First-principles data

1. Ca3V2O8 in C2/m, Zr substituting for V, 1 in 8: DFT-r2SCAN cell length a 10.08 Å, length of lattice vector b 5.566 Å, unit-cell parameter c 6.774 Å, mean distance between the dopant and its 4 nearest neighbours 1.954 Å, ΔV/V (per-atom volumes) 3.320 %
2. Sr2Pt2In in C2/c: DFT-PBEsol volume per atom 24.5 Å3/atom; vs expt.: volume = 24.86 Å³/atom (diffraction)
3. A15 Mo3Ge, rhenium replacing germanium, on 1 of 8 sublattice sites: DFT-PBEsol electronic density of states near the Fermi level (within about 0.4 eV) 0.606 states/eV per atom
4. Co3Pt3Ni(11-20) surface in R3m, rhombohedral, thickness t = 4.0 Å: PBEsol+DMFT long-time d-shell moment in the paramagnet (maximum over sites) 1.734 Bohr magnetons, maximum instantaneous local moment of a d shell 1.979 Bohr magnetons, quasiparticle mass renormalization 3.422
5. UPtIn in P-62m: DFT-PBEsol magnetic moment per atom 0.72 μB/atom; vs expt.: saturation moment per atom = 0.0833 μB (Fe2P type, polycrystal, 4.2 K, spontaneous moment)
6. LaTaO4 (lanthanum tantalate) in Cmc21, orthorhombic: DFT-PBEsol computed widest band gap in the vicinity of the Fermi level 3.381 eV, computed ε(lowest unoccupied) − ε(highest occupied) 3.381 eV
7. chalcopyrite-type CuPN2, iridium replacing copper, on 1 of 10 sublattice sites: DD-r2SCANH (remark: doubtful) computed widest band gap in the vicinity of the Fermi level 1.921 eV
8. gamma′-trinickel aluminide in Pm-3m, cubic: MS-PBEl electronic density of states near the Fermi level (within about 0.4 eV) 0.559 states/eV per atom, spin polarisation near the Fermi level -46.69 %, highest spin moment of any atom 0.349 Bohr magnetons; vs expt.: ordered moment = 0.075 μB (cubic Cu3Au type (L1_2), for Ni, magnetisation)